DFT results

crystal & space group & functional & formation energy [eV per atom] & experiment \\
\hline
wurtzite ZnS & P63mc & B3LYP & -1.02 & ZnS (phase not stated): formation enthalpy = -205.6 kJ/mol (298 K) \\
trigonal SrGe2 & - & vdW-DF3-opt2 & -0.56 & - \\
Nb3Ir & Pm-3n & vdW-DF-cx & -0.42 & - \\
wurtzite MgTe & - & GGA-PBE & -0.88 & formation enthalpy = -208 kJ/mol (powder, tabulated experimental enthalpy) \\
KOH & P21/c, #14 & BEEF-vdW & -1.34 & KOH (P21/m): formation enthalpy = -424.8 kJ/mol (298 K) \\
Zr5Sn3 & P63/mcm, #193 & BEEF-vdW, with its ensemble's spread & -0.53 & formation enthalpy = -0.738 eV per atom \\
PtPb & P63/mmc, #194 & revPBE+D3 & -0.13 & formation enthalpy = -0.36 eV per atom (give or take 0.034, by direct synthesis calorimetry) \\
danburite (CaSi2B2O8) & - & PBE0 & -2.89 & - \\
LuIr2 & Fd-3m, #227 & r²SCAN & -0.88 & - \\
Ba2GaSe4 & P21/c & r²SCANh & -1.73 & - \\
CeCu2Si2 & I4/mmm & r²SCAN0 & -0.69 & - \\
BeSO4 & I-4 & r²SCAN & -1.98 & formation enthalpy = -288.05 kcal/mol (α, 298 K) \\